First-principles data

crystal  space group  system  expt.  functional  remark  result
orthorhombic Re3B (rhenium boride)  #63  -  -  DFT (PBEsol)  -  density of states within about 0.2 eV of the Fermi energy 0.564 states/eV per atom
tetragonal WMoN (tungsten molybdenum nitride)  #119  -  -  DFT (PBEsol)  -  density of states within about 0.2 eV of the Fermi energy 0.646 states/eV per atom
C40 tantalum disilicide  -  -  -  r2SCAN meta-GGA  -  density of states within about 0.2 eV of the Fermi energy 0.339 states/eV per atom
Sb2TiAlO6  Pmm2  -  -  DFT (PBEsol)  -  density of states within about 0.2 eV of the Fermi energy 0.200 states/eV per atom; spin polarization around the Fermi energy 54.34 %; largest local magnetic moment (spin contribution) 0.517 Bohr magnetons
orthorhombic NiGe  Pnma  +1.5% shear strain between [100] and [010]  -  DFT (PBE)  -  density of states within about 0.2 eV of the Fermi energy 0.326 states/eV per atom; strain energy per atom 1.003 meV atom⁻¹; τ_shear 1.560 GPa
rhombohedral HfTaC2 (hafnium tantalum carbide)  #166  uniaxial strain ε = +1.6% along [1-100]  -  DFT (PBE)  -  density of states within about 0.2 eV of the Fermi energy 0.281 states/eV per atom; ⟨vF⟩ 7.333 10⁵ m/s; strain energy per atom 4.395 meV atom⁻¹; uniaxial stress (+ tensile, − compressive) 7.426 GPa
monoclinic Ni3Sn3Si (nickel tin silicide)  #8  -  -  DFT (PBEsol)  -  density of states within about 0.2 eV of the Fermi energy 0.384 states/eV per atom
cubic AgS (silver sulfide)  #216  -  -  r2SCAN meta-GGA  -  density of states within about 0.2 eV of the Fermi energy 0.916 states/eV per atom; ⟨vF⟩ 4.718 10⁵ m/s
Ni  Fm-3m  -  ordered moment 0.62 μB (for Ni, neutron scattering)  WC  -  density of states within about 0.2 eV of the Fermi energy 1.716 states/eV per atom; ⟨vF⟩ 2.779 10⁵ m/s; spin polarization around the Fermi energy -79.16 %; largest local magnetic moment (spin contribution) 0.637 Bohr magnetons
monoclinic Al4SbN3  #8  at the lattice parameters of Al4AsN3  -  DFT (PBEsol)  -  density of states within about 0.2 eV of the Fermi energy 0.171 states/eV per atom
L12 Au3Pd  -  -  -  DFT (PBE)  -  density of states within about 0.2 eV of the Fermi energy 0.346 states/eV per atom
VNbCN  P3m1  -1.5% biaxial strain in the (11-20) plane  -  DFT (PBEsol)  -  density of states within about 0.2 eV of the Fermi energy 0.516 states/eV per atom; ⟨vF⟩ 3.624 10⁵ m/s
cubic NbWSrCsO6  #216  -  -  DFT (PBEsol)  -  density of states within about 0.2 eV of the Fermi energy 0.243 states/eV per atom
orthorhombic AlBNP  #25  -  -  PW91  -  density of states within about 0.2 eV of the Fermi energy 0.161 states/eV per atom; ⟨vF⟩ 8.597 10⁵ m/s
RuNbO4  Cmmm  -0.8% uniaxial strain along [100]  -  DFT (PBE)  -  density of states within about 0.2 eV of the Fermi energy 0.620 states/eV per atom; spin polarization around the Fermi energy -47.26 %; largest local magnetic moment (spin contribution) 0.600 Bohr magnetons; strain energy per atom 0.951 meV atom⁻¹; uniaxial stress (+ tensile, − compressive) -2.415 GPa
tetragonal V-Pd-Cu-Mg compound V3PdCu3Mg  #99  -  -  DFT (PBEsol)  doubtful: the average over energy may be far from the value at the Fermi level itself, and can even change the other way  density of states within about 0.2 eV of the Fermi energy 0.606 states/eV per atom
hexagonal Pt-Au compound PtAu  #187  uniaxial strain ε = -1% along [0001]  -  r2SCAN meta-GGA  -  density of states within about 0.2 eV of the Fermi energy 0.479 states/eV per atom; ⟨vF⟩ 7.702 10⁵ m/s; strain energy per atom 0.740 meV atom⁻¹; uniaxial stress (+ tensile, − compressive) -1.806 GPa
orthorhombic MoVGeSi3  #38  -  -  WC  -  density of states within about 0.2 eV of the Fermi energy 0.372 states/eV per atom
hexagonal Pt2Si3 (platinum silicide)  #194  +0.8% (0001) biaxial strain  -  DFT (PBE)  -  density of states within about 0.2 eV of the Fermi energy 0.312 states/eV per atom; strain energy per atom 2.021 meV atom⁻¹; average of the two in-plane principal stresses (tension taken as positive) 2.462 GPa
rhombohedral La2SbBi  #166  -  -  r2SCAN meta-GGA  -  density of states within about 0.2 eV of the Fermi energy 0.096 states/eV per atom
orthorhombic Fe-Pd compound Fe4Pd  #69  at the lattice parameters of Fe4Ni  -  DFT (PBEsol)  -  density of states within about 0.2 eV of the Fermi energy 0.962 states/eV per atom; spin polarization around the Fermi energy 19.45 %; largest local magnetic moment (spin contribution) 2.320 Bohr magnetons
Be3AlPBi2  P-6m2  -  -  r2SCAN meta-GGA  -  density of states within about 0.2 eV of the Fermi energy 0.224 states/eV per atom
Pb2Ni3Se2 shandite  -  +0.75% (10-10) biaxial strain  -  DFT (PBE)  -  density of states within about 0.2 eV of the Fermi energy 0.550 states/eV per atom; strain energy per atom 0.542 meV atom⁻¹; average of the two in-plane principal stresses (tension taken as positive) 0.556 GPa
hexagonal Tl-In compound TlIn2  #191  -  -  r2SCAN meta-GGA  -  density of states within about 0.2 eV of the Fermi energy 0.479 states/eV per atom; ⟨vF⟩ 10.55 10⁵ m/s
1T-tantalum(IV) selenide  -  -  -  rev-vdW-DF2  -  density of states within about 0.2 eV of the Fermi energy 0.528 states/eV per atom; ⟨vF⟩ 5.117 10⁵ m/s
tetragonal FeZnO2 (iron zinc oxide)  #99  -  -  rVV10  -  density of states within about 0.2 eV of the Fermi energy 0.559 states/eV per atom; ⟨vF⟩ 3.321 10⁵ m/s; spin polarization around the Fermi energy -58.93 %; largest local magnetic moment (spin contribution) 2.619 Bohr magnetons
monoclinic CoPt2NiSi4 (cobalt platinum nickel silicide)  #6  -  -  DFT (PBEsol)  -  density of states within about 0.2 eV of the Fermi energy 0.303 states/eV per atom
hexagonal BaSi2 (barium silicide)  #191  -  -  PBE+D3  -  density of states within about 0.2 eV of the Fermi energy 0.591 states/eV per atom; ⟨vF⟩ 5.537 10⁵ m/s
tetragonal NiGa2Se4 (nickel gallium selenide)  #121  -  -  DFT (PBE)  -  density of states within about 0.2 eV of the Fermi energy 0.605 states/eV per atom; spin polarization around the Fermi energy -65.40 %; largest local magnetic moment (spin contribution) 1.076 Bohr magnetons
monoclinic NiRuGeSi  #6  -1% (001) biaxial strain  -  DFT-LDA  doubtful  density of states within about 0.2 eV of the Fermi energy 0.293 states/eV per atom
cubic Ag-Cu-Sn compound AgCu2Sn  #216  -  -  r2SCAN+rVV10  -  density of states within about 0.2 eV of the Fermi energy 0.214 states/eV per atom; ⟨vF⟩ 12.61 10⁵ m/s
hexagonal Au3Ca3SbPAs  #174  -  -  SCAN  doubtful  density of states within about 0.2 eV of the Fermi energy 0.069 states/eV per atom